First-principles data

According to DFT-HSE06, antiperovskite Sr3SnO (Pm-3m) has a cell volume per atom of 27 Å³/atom.
As measured, WSe2 (P63/mmc) has a volume of 20.26 Å³/atom (diffraction). According to r2SCAN+D3(BJ), 2H-tungsten diselenide has a cell volume per atom of 21 Å³/atom.
According to DFT-PBEsol, P2ScTiV2 (I4mm, no. 107) has a cell volume per atom of 14 Å³/atom.
Measurements on unstrained TaC (Fm-3m) find a volume of 11.04 Å³/atom (diffraction). According to r2SCAN+SOC, rock salt tantalum carbide (+3% uniaxial deformation along [110]) has a cell volume per atom of 11 Å³/atom.
At the DFT-HSE06 level, LaPdMnGe2 (I-4m2) shows a cell volume per atom of 20 Å³/atom.
Experimentally, unstrained SnO2 (P42/mnm) has a volume of 11.92 Å³/atom (diffraction). At the DFT-PBEsol level, rutile tin dioxide (-2% (110) biaxial strain) shows a cell volume per atom of 12 Å³/atom.
When Nb2Se (C2/m) is measured, the volume is 18.51 Å³/atom (diffraction). At the rVV10 level, Nb2Se (P4/nmm) shows a cell volume per atom of 20 Å³/atom.
At the DFT-PBEsol level, O6RuSrTe (P312, no. 149) (20 GPa) shows a cell volume per atom of 12 Å³/atom.
As measured, AuSn2 (Pbca) has a volume of 23.72 Å³/atom (diffraction). At the r2SCAN-L level, AuSn2 (R-3m) shows a cell volume per atom of 26 Å³/atom.
At the DFT-PBEsol level, InNi2Ta (Fm-3m, no. 225) shows a cell volume per atom of 14 Å³/atom.
At the SevenNet-l3i5+D3(BJ) (machine-learned potential) level, Na6OSe2 (P-3m1, no. 164) shows a cell volume per atom of 19 Å³/atom.
When Au (P63/mmc) is measured, the volume is 17.77 Å³/atom (diffraction). At the EAM (force field) level, hcp gold shows a cell volume per atom of 17 Å³/atom.